With DFT-PBEsol, we obtain for the neutral point defect V_{Y} (site 3 of 3) in Y4S3O4 (space group Amm2) (33-atom cell) (remark: doubtful: the moment doesn't fit the electron count, so bands are partly filled on this k-mesh) a calculated widest gap near the Fermi level of 1.283 eV and a calculated gap between filled and empty levels of 0.000 eV.
Calculations on rocksalt GaN (space group Fm-3m) with r2SCAN+SOC yield a calculated widest gap near the Fermi level of 1.140 eV and a calculated gap between filled and empty levels of 1.140 eV. When GaN (P63mc) is measured, the band gap is 3.34 eV.
With DFT-HSE06, we obtain for As substituting for Ru in RuAl2 (space group I4/mmm) (1 in 9) a calculated widest gap near the Fermi level of 0.339 eV and a calculated gap between filled and empty levels of 0.000 eV. In the lab, undoped RuAl2 (Fddd) shows a band gap of 0.3 eV (polycrystal, 95% dense, Arrhenius fit of resistivity above 500 K).
Calculations on Li3AlGa2O6 (space group C2/m) with DFT-HSE06 yield a calculated widest gap near the Fermi level of 6.428 eV and a calculated gap between filled and empty levels of 6.428 eV.
Calculations on ilmenite-type LiNbO3 with MS0 yield a calculated widest gap near the Fermi level of 4.399 eV and a calculated gap between filled and empty levels of 4.399 eV. As measured, LiNbO3 (R3c) has a band gap of 4.0 eV (approximate).
Calculations on B substituting for N (site 2 of 2) in AgC4N3 (space group Ima2) (16.7% B) with vdW-DF-C09 yield a calculated widest gap near the Fermi level of 1.925 eV and a calculated gap between filled and empty levels of 1.071 eV.
With DFT-HSE06, we obtain for the neutral point defect V_{O} in Hg2NiTeO6 (space group R-3) (40-atom cell) (remark: not the ground state) a calculated widest gap near the Fermi level of 1.293 eV, a calculated gap between filled and empty levels of 1.293 eV, a net spin moment of the cell of 8 μB and a largest spin moment on one atom of 1.770 μB.
With DFT-r2SCAN, we obtain for the neutral point defect V_{K} in KBe4As3 (space group P4/mmm) (32-atom cell) a calculated widest gap near the Fermi level of 0.842 eV and a calculated gap between filled and empty levels of 0.000 eV.
Calculations on NbBr2I2 (space group Immm) with HSE06+D3 yield a calculated widest gap near the Fermi level of 1.794 eV and a calculated gap between filled and empty levels of 1.794 eV.
Calculations on a neutral O vacancy (site 5 of 10) in NbSeO5 (space group P1) (28-atom cell) with DD-RSH-CAM yield a calculated widest gap near the Fermi level of 5.459 eV and a calculated gap between filled and empty levels of 5.459 eV.
Calculations on a zinc-on-boron substitution (site 2 of 2) in Al4B3As7 (space group Imm2) (1 in every 6 substituted) with DFT-HSE06 yield a calculated widest gap near the Fermi level of 1.069 eV and a calculated gap between filled and empty levels of 0.000 eV.
With DFT-HSE06, we obtain for the point defect Sc_{Zn} in ZnTe (space group P6_422) (1 in 12) a calculated widest gap near the Fermi level of 1.347 eV and a calculated gap between filled and empty levels of 0.000 eV. In the lab, undoped ZnTe (zinc blende, F-43m) shows a band gap of 2.25 eV.
Calculations on the point defect Se_{Te} in Pb6S5Te (space group P2/m) (1 in 4) with DFT-r2SCAN yield a calculated widest gap near the Fermi level of 0.565 eV and a calculated gap between filled and empty levels of 0.565 eV.
Calculations on CaPS3 (space group P21/c) with HISS yield a calculated widest gap near the Fermi level of 4.932 eV and a calculated gap between filled and empty levels of 4.932 eV.
Calculations on As substituting for O in anatase TiO2 (space group I41/amd) (1 in 20) with HISS yield a calculated widest gap near the Fermi level of 2.073 eV, a calculated gap between filled and empty levels of 2.073 eV, a net spin moment of the cell of 1 μB and a largest spin moment on one atom of 0.455 μB. When undoped TiO2 (anatase, I41/amd) is measured, the band gap is 3.3 eV (powder, UV-vis diffuse reflectance).
With DFT-PBEsol, we obtain for the point defect In_{Sc} in Sc2S3 (space group R-3c) (1 in 16) a calculated widest gap near the Fermi level of 1.284 eV and a calculated gap between filled and empty levels of 1.284 eV. Experiment gives undoped Sc2S3 (Fddd) a band gap of 2.53 eV (powder, diffuse reflection spectroscopy).
Calculations on Cs2PdCl4 (space group P4/mmm) with DFT-HSE06 yield a calculated widest gap near the Fermi level of 3.431 eV and a calculated gap between filled and empty levels of 3.431 eV.
With DFT-r2SCAN, we obtain for the neutral point defect V_{F} (site 3 of 3) in FrY2F7 (space group Cmmm) (30-atom cell) a calculated widest gap near the Fermi level of 5.610 eV and a calculated gap between filled and empty levels of 1.046 eV.
Calculations on the point defect Cu_{Mo} in ZrMo2O8 (space group P-3m1) (25% Cu) with rev-vdW-DF2 (remark: doubtful: the moment doesn't fit the electron count, so bands are partly filled on this k-mesh) yield a calculated widest gap near the Fermi level of 1.844 eV and a calculated gap between filled and empty levels of 0.000 eV.
With DFT-HSE06, we obtain for Sc substituting for Ge in orthorhombic MgGeN2 (space group Pna21) (1 in 8) a calculated widest gap near the Fermi level of 3.457 eV, a calculated gap between filled and empty levels of 0.373 eV, a net spin moment of the cell of 1 μB and a largest spin moment on one atom of 0.387 μB. Experimentally, MgGeN2 (Pna21) has a band gap of 4.28 eV (film, optical transmittance).
Calculations on a neutral Cs-on-K antisite in CsK2Au3Sb2 (space group R-3m) (32-atom cell) with SCAN0 yield a calculated widest gap near the Fermi level of 2.294 eV and a calculated gap between filled and empty levels of 2.294 eV.
Calculations on Mg3Cd2Zn2O7 (space group Cm) with DFT-HSE06 yield a calculated widest gap near the Fermi level of 2.328 eV and a calculated gap between filled and empty levels of 2.328 eV.
Calculations on the point defect Al_{B} in SrB2F8 (space group C2/m) (1 in 8) with DD-r2SCANH yield a calculated widest gap near the Fermi level of 14.42 eV and a calculated gap between filled and empty levels of 14.42 eV.
Calculations on the neutral point defect V_{B} (3-fold site) in CsB3H8 (space group Cmcm) (72-atom cell) with DFT-HSE06 yield a calculated widest gap near the Fermi level of 4.807 eV, a calculated gap between filled and empty levels of 1.403 eV, a net spin moment of the cell of 1 μB and a largest spin moment on one atom of 0.076 μB.